MnO4V in No. 14; rSCAN; near-Fermi-level density of states (DOS, window half-width ≈ 0.4 eV): 0.224 states/eV per atom; degree of spin polarisation around EF: 98.12 %; largest local magnetic moment (spin contribution): 3.216 μB
Mg2AsBr in R3m; GGA-PBE; C33: 17.82 GPa; C44: 6.58 GPa; Poisson's ratio (Voigt–Reuss–Hill average): 0.306; speed of sound (longitudinal, polycrystalline): 3.441 km/s; polycrystalline transverse sound velocity: 1.818 km/s; Debye temperature from elastic constants: 194.9 K
GeNi3PtSi3 in No. 6; r²SCAN; formation energy per atom: -0.46 eV/atom
GaAlO3 in R-3c, at 2.5 GPa; PET-OMAD-S (machine-learned potential); atomic volume: 9.1 Å3/atom
BiNbTe2 in No. 164; GGA-PBE; density: 8.235 g/cc; ⟨dNN⟩: 2.995 Å; a-axis lattice constant: 3.579 Å; cell length c: 10.13 Å; Bi-site bond length averaged over the 6 nearest neighbours: 3.579 Å
γ-CuTi, at a pressure of 4 GPa; PET-OMAD-S (machine-learned potential); atomic volume: 13.4 Å3/atom [lab value: CuTi (P4/nmm) at ambient pressure: volume 14.22 Å³/atom (diffraction)]
Al2NP in No. 160; PET-OMAD-S (machine-learned potential); atomic volume: 14.9 Å3/atom
Zr2GeSiS2 in P-4m2, +1.6% biaxial strain in the (001) plane, other dimensions held; BLYP; calculated band gap: 0.00 eV
Cd2SSe in P3m1; GGA-PBE; GH: 15.62 GPa; Young's modulus (Voigt–Reuss–Hill average): 42.34 GPa; C11: 70.81 GPa; C12: 40.43 GPa; C13: 34.14 GPa
HfZrSn2O8 in P422; PET-OMat-S (machine-learned potential); atomic volume: 11.5 Å3/atom
Bi3In4Sb in No. 51, ordered, space group Pmma, 50% unlike pairs; PBE+D3(BJ); relative energy vs. the Pmma ordering with 25% heteroatomic pairs: 0.561 meV/atom
KO6RuSn2 in No. 123; GGA-PBEsol; largest local magnetic moment (spin contribution): 3.632 μB
Li4O10Si2TiZr in No. 99, (001) plane strained biaxially by +2.4%, remaining dimensions unchanged; PET-OMat-S (machine-learned potential); strain energy: 10.96 meV/atom; direction-averaged in-plane stress σip (positive for tension): 6.461 GPa
Co3IrSi4 in No. 146; rVV10; B0: 216 GPa
Cd2MgTe4Zn in No. 8; GGA-PBEsol; formation energy per atom: -0.48 eV/atom
AgSn in No. 221, keeping the AgPb lattice; GGA-PBE (remark: without LO-TO splitting); highest-frequency Γ mode without LO–TO splitting: 55 1/cm
pyrite IrO2; r²SCAN+D3(BJ); formation energy per atom: -0.87 eV/atom [lab value: IrO2 (P42/mnm): formation enthalpy -249.4 kJ/mol, or -0.8615 eV/atom]
Ag2TmY in No. 225, biaxial ε∥ = -0.75%, (111) plane; MACE-MPA-0 (machine-learned potential); strain energy: 1.059 meV/atom; direction-averaged in-plane stress σip (positive for tension): -0.956 GPa
O5TaV in No. 62, biaxial ε∥ = -3.6%, (001) plane; r²SCAN; a-axis lattice constant: 11.49 Å; unit-cell parameter b: 5.359 Å; cell length c: 7.284 Å; density: 4.620 g/cc; ⟨dNN⟩: 1.751 Å; shortest V–neighbor distance in the first coordination shell: 1.686 Å [lab value: O5TaV (Pnma): a = 11.86, b = 5.516, c = 6.928 Å (diffraction, on the paper's own axes)]
As in Pm-3m; LDA; atomic volume: 19.3 Å3/atom [lab value: As (R-3m): volume 21.30 Å³/atom (4 K, diffraction)]
C3Ge2Si5 in No. 160, (0001) plane strained biaxially by +3%, remaining dimensions unchanged; GFN1-xTB (tight binding) (remark: doubtful: it relaxed to a cell whose proportions differ from the given one's by over 8%); near-Fermi-level density of states (DOS, window half-width ≈ 0.2 eV): 0.057 states/eV per atom; strain energy: 20.78 meV/atom; direction-averaged in-plane stress σip (positive for tension): 7.007 GPa
O9Pb2SrZr3 in No. 123, keeping the Ba2SrZr3O9 lattice; GGA-PBEsol; calculated band gap: 2.53 eV
As2PbSn in No. 160, keeping the PbGeAs2 lattice; PBE+D3(BJ); ⟨dNN⟩: 2.626 Å; Sn-site bond length averaged over the 4 nearest neighbours: 2.608 Å
half-Heusler FeSbTa; r²SCAN; atomic volume: 17.3 Å3/atom
Cl2ILi in No. 166; r²SCAN+SOC; calculated band gap: 1.61 eV
Os2B3C in Pmn21, at 12 GPa; GGA-PBE; near-Fermi-level density of states (DOS, window half-width ≈ 0.4 eV): 0.362 states/eV per atom
3C-CSi in No. 216; PBEsol+D3; B0: 225 GPa [lab value: bulk modulus 220 GPa (β)]
Li7Pb2 in No. 65, under uniaxial strain of +0.75% in the [100] direction; GGA-PBE; near-Fermi-level density of states (DOS, window half-width ≈ 0.4 eV): 0.209 states/eV per atom
Cu3Mn in No. 65; SevenNet-0 (machine-learned potential) (remark: not the ground state); GH: 30.38 GPa; Young's modulus (Voigt–Reuss–Hill average): 80.35 GPa; Poisson's ratio (Voigt–Reuss–Hill average): 0.322; speed of sound (longitudinal, polycrystalline): 3.754 km/s; polycrystalline transverse sound velocity: 1.922 km/s; Debye temperature from elastic constants: 277.0 K
Al2AsP in No. 8; GGA-PBEsol; speed of sound (longitudinal, polycrystalline): 6.663 km/s; polycrystalline transverse sound velocity: 3.725 km/s; Debye temperature from elastic constants: 442.9 K
ε-FeSi, (001) plane strained biaxially by +1.6%, remaining dimensions unchanged; GW (G0W0 from PBEsol); calculated lowest direct bandgap: 0.237 eV [lab value: unstrained FeSi (cubic FeSi (B20), P213): smallest direct gap 0.07 eV (single crystal, 7 K, spectroscopic ellipsometry)]
Al4GaO12Y3 in No. 146; LDA (remark: doubtful: it includes the strain energy of another functional's geometry); formation energy per atom: -3.63 eV/atom